{"compound": "orthorhombic Ru3Co", "space_group": "Pmm2", "method": "DFT-PBEsol", "volume [Å^3/atom]": 12.6}
{"compound": "cubic InAuPdBi", "space_group": "F-43m", "method": "PET-OMat-S (machine-learned potential)", "volume [Å^3/atom]": 22.0}
{"compound": "tetragonal NaBiSn2O6", "space_group": "P4mm", "system": "P = 3 GPa", "method": "DFT-r2SCAN", "volume [Å^3/atom]": 13.2}
{"compound": "trigonal VMoN2", "space_group": "P-3m1", "method": "DFT-PBEsol", "volume [Å^3/atom]": 9.1}
{"compound": "orthorhombic BaCaTi2O6", "space_group": "Amm2", "method": "DFT-PBEsol", "volume [Å^3/atom]": 12.5}
{"compound": "wurtzite InAs", "method": "DFT-PBEsol", "volume [Å^3/atom]": 28.7, "observed": "InAs (F-43m): volume = 27.79 Å³/atom (diffraction)"}
{"compound": "cubic AlCNi3", "space_group": "Pm-3m", "system": "under uniaxial strain of +3% in the [110] direction", "method": "DFT-PBEsol", "volume [Å^3/atom]": 10.5}
{"compound": "TaMo3", "space_group": "Cmmm", "method": "DFT-PBE", "volume [Å^3/atom]": 16.4}
{"compound": "Mn3Ni3Sn2", "space_group": "Pm", "method": "MACE-MPA-0 (machine-learned potential)", "volume [Å^3/atom]": 14.2}
{"compound": "tetragonal CaSnZnO3", "space_group": "P4mm", "method": "rev-vdW-DF2", "volume [Å^3/atom]": 15.6}
{"compound": "rhombohedral VTaCSi", "space_group": "R3m", "method": "DFT-PBE", "volume [Å^3/atom]": 13.0}
{"compound": "cubic KSnI3", "system": "P = 1.5 GPa", "method": "DFT-PBE", "volume [Å^3/atom]": 45.4}